According to optB86b-vdW, Cd(NH3)I2 (space group R3m) has a density of 3.65 g/cm³ and an energy above competing phases of 51 meV/atom.
According to DFT (r2SCAN), CaCu2S2 (space group P-3m1) has a density of 4.49 g/cm³, an energy above competing phases of 17 meV/atom and a cohesive energy of 4.26 eV/atom.
In the lab, Al2Ge2O7 (C2/c) shows a volume of 11.39 Å³/atom (diffraction). At the r²SCAN+rVV10 level, trigonal Al₂Ge₂O₇ (space group P3̄1m, no. 162) shows a volume of 12.5 Å³ per atom.
At the r²SCAN+rVV10 level, tetragonal Cs₂K₄AsP (space group P4/mmm, no. 123) shows a magnetic moment of 0.00 μB per atom.
According to DFT (r2SCAN), Ti8CoOs3 (space group P4/mmm) has a density of 9.26 g/cm³, an energy above competing phases of 52 meV/atom, a cohesive energy of 6.00 eV/atom and a states at Fermi level of 0.95 per eV per atom.
At the DFT (r2SCAN) level, tetragonal scandium copper silicide (ScCuSi₂) (space group P4/nmm, no. 129) shows a shear modulus of 67 GPa and a Young's modulus of 164 GPa.
At the hybrid DFT (HSE06) level, tetragonal rubidium magnesium chloride (Rb₂MgCl₄) (space group I4/mmm, no. 139) shows a theoretical least direct gap of 6.59 eV.
At the DFT (PBE) level, monoclinic yttrium tungsten silicide (Y₂W₃Si₄) (space group P2₁/c, no. 14) shows a density of 9.22 g/cm³, an energy above competing phases of -42 meV/atom, a cohesive energy of 6.29 eV/atom and a states at Fermi level of 0.33 per eV per atom.